First-principles data

Boltzmann equation in PET-MAD, on a structure that the potential relaxed and DFT didn't run on KF (P63/mmc), temperature: 300 finished: ratio of coherences' conductivity κC to total lattice thermal conductivity at room temperature (Boltzmann equation, machine-learned force field) = 3.73 %, relative contribution of four-phonon processes to the scattering of heat-carrying modes at room temperature, from the Boltzmann transport equation with a machine-learned potential = 22.8 %, phonon MFP at 50% of cumulative κL at room temperature from the Boltzmann transport equation with an MLIP = 9.3 nm, MLIP lattice thermal conductivity in the a direction at room temperature from the phonon BTE = 5.00 W m-1 K-1, b-axis lattice thermal conductivity at room temperature (machine-learned interatomic potential, phonon BTE) = 5.00 W m-1 K-1, c-axis phonon thermal conductivity κph at room temperature (Boltzmann transport equation, MLFF) = 5.05 W m-1 K-1 [lab value: KF (Fm-3m): thermal conductivity = 6.43 W/(m K) (300 K); KF (NaCl structure, Fm-3m): thermal conductivity = 7.1 W/(m K) (298 K)]
DFT (r2SCAN) run on cadmium titanate (No. 33) finished: density ρ = 6.27 g cm⁻³, E_coh per atom = 5.38 eV per atom [lab value: CdTiO3 (orthorhombic, Pnma): density = 6.5 g/cm³ (298 K)]
the Bethe-Salpeter equation (on r2SCAN's bands) run on BaPb2F6 (No. 71) finished: S1 exciton binding energy (BSE) = 1.215 eV, energy of the first bright exciton relative to the lowest singlet exciton = 113 meV, splitting between the lowest singlet and the first non-dark singlet = 113 meV, total oscillator strength f_tot of the first bright exciton = 4.72 per nm³, lowest bright exciton oscillator strength for optimally polarised light = 14.2 per nm³, energy of the lowest singlet exciton relative to the lowest triplet = 525.9 meV
r2SCAN+rVV10 run on Pr2OCl3 (No. 12) finished: maximum directional lattice thermal conductivity at room temperature from the Boltzmann transport equation with r2SCAN = 6.13 W m-1 K-1
hybrid DFT (HSE06) run on BiCuTe2 (No. 156) finished: V/N = 30 Å³/atom
DFT (r2SCAN) run on Ta5Ir3O (No. 193) finished: formation energy from the elements = -0.9 eV per atom
DFT (r2SCAN) run on ordered TiGe0.25Si1.75 (No. 2) finished: density ρ = 4.42 g cm⁻³, energy above the lowest-energy combination of other phases = 21 meV per atom, E_coh per atom = 5.13 eV per atom, Fermi-level density of states = 0.23 per eV per atom
DFT (r2SCAN) run on thallium metaphosphate (No. 114) finished: calculated lowest direct bandgap = 4.61 eV
Boltzmann equation in r2SCAN, with Ga's mass set to 27 run on Mg2GaNbO6 (No. 146), temperature: 300, mass of: Ga, mass: 27.0 finished: r2SCAN Boltzmann-transport lattice thermal conductivity κ_lat at room temperature, averaged over x, y and z, with the mass of one element artificially changed = 5.19 W m-1 K-1, largest eigenvalue of κ_lat (r2SCAN, phonon BTE, T = 300 K, one element's mass altered) = 5.31 W m-1 K-1, lowest directional κL at room temperature (r2SCAN, phonon BTE, mass of one element altered) = 4.94 W m-1 K-1, ratio of maximum to minimum directional lattice thermal conductivity at room temperature from the Boltzmann transport equation with r2SCAN and an altered atomic mass for one element = 1.08, orientationally averaged lattice thermal conductivity κl at room temperature with monoisotopic elements and mass substitution on one species (Peierls–Boltzmann equation, r2SCAN) = 5.20 W m-1 K-1, r²SCAN BTE mode-averaged phonon linewidth normalized by frequency at room temperature with mass substitution on one element = 2.90 %
DFT (PBEsol) run on NaNbO3 (Pc) finished: rigidity modulus = 51 GPa, Young's modulus = 131 GPa
DFT (r2SCAN) run on Sr4NiIn (No. 2) finished: bulk modulus K = 21 GPa
r2SCAN+U run on Mg2NiO3 (No. 164), temperature: 300 finished: 4-phonon to total scattering rate ratio τ_4ph⁻¹/τ_tot⁻¹ for heat-carrying modes (phonon BTE, r2SCAN+U, 300 K) = 6.1 %, r2SCAN+U BTE phonon MFP at 50% thermal conductivity accumulation at room temperature = 38.8 nm, enhancement of lattice thermal conductivity by isotopic purification at room temperature (r2SCAN+U) = 6.8 %